First-principles data

With PBEsol, we obtain for ZrSn2GeO8 (Pm) a volume of 11.7 Å³/atom. Calculations on MoAl12 (Im-3) with PBEsol yield a volume of 16.5 Å³/atom. Calculations on Na4IrO4 (I4/m) with PBE yield a volume of 14.0 Å³/atom. Calculations on Al2SiO5 (Cmcm) with PBEsol yield a volume of 9.3 Å³/atom. Experiment gives Al2SiO5 (P-1) a volume of 9.17 Å³/atom (diffraction). With PBE, we obtain for ordered AlAs0.25P0.75 (P-43m) a volume of 21.5 Å³/atom. Calculations on 4H-SiC with MACE-MPA-0 (machine-learned potential) yield a volume of 10.6 Å³/atom. When SiC (R3m) is measured, the volume is 10.36 Å³/atom (diffraction). Calculations on Hf3ScN4 (Pm-3m) with r²SCAN yield a volume of 11.5 Å³/atom. Calculations on Na4OBr2 (I4/mmm) with LDA yield a volume of 20.0 Å³/atom. In experiments on it, the volume is 21.77 Å³/atom (diffraction). With PET-OMat-S (machine-learned potential), we obtain for Al5InN6 (C2/m) a volume of 9.2 Å³/atom. Calculations on HfSn2Se6 (C2/m) with PBE+D3(BJ) yield a volume of 25.3 Å³/atom. Calculations on Al7Ga2P3As6 (Cm) with GFN1-xTB (tight binding) yield a volume of 21.8 Å³/atom. Calculations on In2NSb (R3m) with PET-OMat-S (machine-learned potential) yield a volume of 24.7 Å³/atom. With CHGNet 0.3.0 (machine-learned potential), we obtain for CuAl2-type CrSb2 a volume of 20.0 Å³/atom. In the lab, CrSb2 (Pnnm) shows a volume of 22.59 Å³/atom (diffraction). With MACE-MPA-0 (machine-learned potential), we obtain for LuInAl2O6 (R3) a volume of 10.5 Å³/atom. Calculations on AlSb with WC yield a volume of 29.1 Å³/atom. As measured, AlSb (F-43m) has a volume of 28.86 Å³/atom (diffraction). Calculations on CoAg (P-6m2) with PBE yield a volume of 14.6 Å³/atom. With PBEsol, we obtain for Ti2N2S (Cmc21) a volume of 17.7 Å³/atom. With PBEsol, we obtain for In5N2P3 (Imm2) a volume of 20.8 Å³/atom. Calculations on HgZn4Se4Te (Imm2) with Stillinger-Weber (force field) yield a volume of 25.0 Å³/atom. With PET-OMAD-S (machine-learned potential), we obtain for CuAgIn2Se4 (I-4) a volume of 25.6 Å³/atom. With LDA+U, we obtain for ordered Zr0.5Ti0.5O2 (P21/m) a volume of 18.5 Å³/atom. Calculations on ScAl3Ga4O12 (R3) with SevenNet-l3i5 (machine-learned potential) yield a volume of 9.8 Å³/atom. Calculations on PdNi (Pmmn) with PET-OMat-S (machine-learned potential) yield a volume of 13.2 Å³/atom. Calculations on CsPbBrCl2 (Pmn21) with PET-OMAD-S+D3(BJ) (machine-learned potential) yield a volume of 31.9 Å³/atom. Calculations on Ba2TiHfO6 (Fm-3m) with PBEsol yield a volume of 13.3 Å³/atom. With PBEsol, we obtain for MgGeO3 (C2/m) a volume of 10.1 Å³/atom. Measurements on MgGeO3 (C2/c) find a volume of 10.88 Å³/atom (293 K, diffraction). Calculations on BaCaTi2O6 (P4/mmm) with MACE-MPA-0 (machine-learned potential) yield a volume of 12.4 Å³/atom. Calculations on alpha-quartz GeO2 (P3221) with PBEsol yield a volume of 13.6 Å³/atom. Experiment gives it a volume of 13.54 Å³/atom (298 K, diffraction). With revPBE, we obtain for ZrSi2N4 (Pm) a volume of 12.6 Å³/atom. Calculations on VNbO4 (Imm2) with PET-OMat-S (machine-learned potential) yield a volume of 19.0 Å³/atom. Calculations on CdZn5Te2SSe3 (Cm) with Stillinger-Weber (force field) yield a volume of 25.0 Å³/atom. Calculations on S (P3121) with LDA (remark: doubtful: it relaxed to a cell whose proportions differ from the given one's by over 8%) yield a volume of 20.7 Å³/atom. Experimentally, S (Fddd) has a volume of 25.76 Å³/atom (298 K, diffraction).